{"formula": "CaOCl", "sg": "C2/m", "xc": "rVV10", "lowest zone-center optical phonon frequency (negative if imaginary) [cm^-1]": 95.72}
{"formula": "SnGe11Si4", "sg": "P1", "case": "neutral Si vacancy (site 1 of 4), 32-atom cell", "xc": "DFT (r2SCAN)", "mean outward relaxation of the nearest neighbours around the defect [Å]": -0.057, "maximum atomic displacement in the host lattice [Å]": 0.256}
{"formula": "Hf2IrAl3", "sg": "R-3m", "case": "neutral Hf vacancy, 24-atom cell, from the pure elements", "xc": "DFT (r2SCAN)", "formation energy E_f [eV]": 3.2}
{"formula": "In7Al", "sg": "Fm-3m, #225", "case": "V_Al^× defect, 32-atom supercell, Al-rich conditions", "xc": "r2SCAN+SOC", "remark": "doubtful", "formation energy E_f [eV]": -0.7}
{"formula": "Pd5Al2", "sg": "C2/c, #15", "case": "Pt_Pd defect (12-fold site), sublattice concentration 1/20", "xc": "hybrid DFT (HSE06)", "mean density of states in a window of roughly ±0.4 eV centred on EF [states/eV per atom]": 0.259}
{"formula": "H2MnP2O7", "sg": "C2/c, #15", "xc": "hybrid DFT (HSE06)", "calculated widest band gap in the vicinity of the Fermi level [eV]": 5.546, "calculated HOMO-LUMO energy gap ΔEHL [eV]": 5.546, "maximum local spin moment [Bohr magnetons]": 4.399}
{"formula": "(11-20)-oriented InAlAsSb surface", "sg": "P3m1, #156", "case": "6.5 Å thick film", "xc": "hybrid DFT (HSE06)", "calculated minimum direct energy gap [eV]": 1.179}
{"formula": "chalcopyrite AgAlS2", "sg": "I-42d", "xc": "DFT (r2SCAN)", "mean atomic volume [Å^3/atom]": 21, "experiment": "volume = 20.80 Å³/atom (diffraction)"}